Calculated properties

Within LDA (VWN), a two-dimensional crystal of ordered In0.5Ga0.5Te is found to have a calculated E_gap of 1.26 eV.
Within LAK, V3Se4 (C2/m) (spins ferromagnetic) is found to have a calculated E_gap of 0.00 eV.
Within HSE06@PBE, orthorhombic InAgSeS (I2_12_12_1, #24) is found to have a calculated E_gap of 1.05 eV.
Within PBEsol, orthorhombic GeZrO4 (Cmmm, #65) is found to have a calculated E_gap of 1.34 eV.
Within PBE+D4, anti-Ruddlesden-Popper Ca4Sb2O (-1% biaxial strain in the (001) plane) is found to have a calculated E_gap of 0.87 eV.
tetragonal CoCs3Br5 (I4/mcm, #140) (-2% biaxial strain in the (001) plane) was studied in rSCAN, where its calculated E_gap equals 2.12 eV.
tetragonal Ti2SrBaO6 (P4/mmm, #123) (+6.75% shear strain between [110] and [001]) was studied in GW (G0W0@PBEsol), where its calculated E_gap equals 2.98 eV. Experimentally, Ti2SrBaO6 (alloy, Pm-3m) has a band gap of 3.46 eV (film, optical absorption edge).
Within PBE0@PBE, orthorhombic Au2O3 (Fdd2, #43) is found to have a calculated E_gap of 3.21 eV.
ScGe2SbTe5 (P3m1) was studied in LDA, where its calculated E_gap equals 0.42 eV.
trigonal Al3Ga3P2As4 (P3m1, #156) was studied in HSE06@PBE, where its calculated E_gap equals 1.77 eV.
GaAl2PAs2 (P3m1) (+2.25% biaxial strain in the (0001) plane) was studied in GW (G0W0@PBE), where its calculated E_gap equals 1.33 eV.
trigonal AsAlN2 (P3m1, #156) was studied in AM05, where its calculated E_gap equals 0.00 eV.
Within revTPSS, β-GaN is found to have a calculated E_gap of 1.53 eV. When it is measured, the band gap is 3.23 eV (β, 300 K, direct).
RuCoNi (Cm) (+2.4% biaxial strain in the (100) plane, other dimensions held) was studied in PBEsol, where its calculated E_gap equals 0.00 eV.
Within r2SCAN+rVV10+SOC, rhombohedral YAgF2I2 (R3m, #160) is found to have a calculated E_gap of 0.90 eV.
hexagonal InTe (P-6m2, #187) (+1.5% biaxial strain in the (0001) plane, other dimensions held) was studied in PBE0, where its calculated E_gap equals 1.21 eV. As measured, unstrained InTe (tetragonal TlSe-type, I4/mcm) has a band gap of 0.4 eV (77 K, scanning tunnelling spectroscopy).
orthorhombic ordered SnS0.5Se0.5 (Pmm2, #25) (+1.5% uniaxial strain along [001]) was studied in AM05, where its calculated E_gap equals 0.00 eV.
rhombohedral Fe3InO6 (R3, #146) (+3% biaxial strain in the (0001) plane, other dimensions held) was studied in PBEsol, where its calculated E_gap equals 0.54 eV.
Within r2SCAN+rVV10, monoclinic LiCsH4SO5 (Cm, #8) is found to have a calculated E_gap of 4.83 eV.
monoclinic ordered Ge0.3Si0.7 (Cm, #8) (-2.4% uniaxial strain along [010], other dimensions held) was studied in HSE06@PBE, where its calculated E_gap equals 0.79 eV. Measurements on Ge0.3Si0.7 (alloy, amorphous) find an optical gap of 1.5 eV (film, hydrogenated (a-SiGe:H), Tauc plot).
Within rSCAN, monoclinic Al2Ga4N3Sb3 (Cm, #8) is found to have a calculated E_gap of 0.00 eV.
Within GW (G0W0@PBE), 1T-SnSe2 (P-3m1, #164) is found to have a calculated E_gap of 0.82 eV. Experimentally, it has a band gap of 1.2 eV (300 K, optical absorption).
Within PBEsol, orthorhombic TiLa2O5 (+1.6% uniaxial strain along [100]) is found to have a calculated E_gap of 3.39 eV.
Within PBE+D3(BJ), VSe2 (P-3m1) (on the lattice of HfSe2) is found to have a calculated E_gap of 0.00 eV.